DFT results

Task: estimate the GGA-PBEsol result for In₂AlGaO₆ [R3] (at 3 GPa).
Answer: unit cell dimension a 5.189 Å, lattice constant c 13.47 Å, ρ 6.698 g cm⁻³, mean distance to the closest neighbouring atom 1.949 Å, minimum first-shell coordination distance d_min of Al 1.884 Å and largest Al–ligand distance in the first coordination shell 1.978 Å

Experimentally, unstrained ZrRuSi (P-62m) has a volume of 15.78 Å³/atom (diffraction).
Q: What does GGA-PBEsol give for ZrRuSi [P-62m] (+2% biaxial strain in the (11-20) plane)?
A: The average volume per atom is 16 Å³/atom.

Q: What does PET-OMAD-S (machine-learned potential) give for In₄PbTe₃ [I4/mcm]?
A: The C44 is 15.46 GPa, the Voigt-Reuss-Hill Poisson ratio ν_VRH is 0.308, the isotropic aggregate VP is 2.642 km/s, the polycrystalline transverse sound velocity is 1.392 km/s and the elastic Debye temperature θD is 150.3 K.

Q: What does r²SCAN give for CrSi2-type tantalum digermanide (+1.5% uniaxial strain along [0001])?
A: The average DOS within approximately ±0.2 eV of the Fermi level is 0.378 states/eV per atom.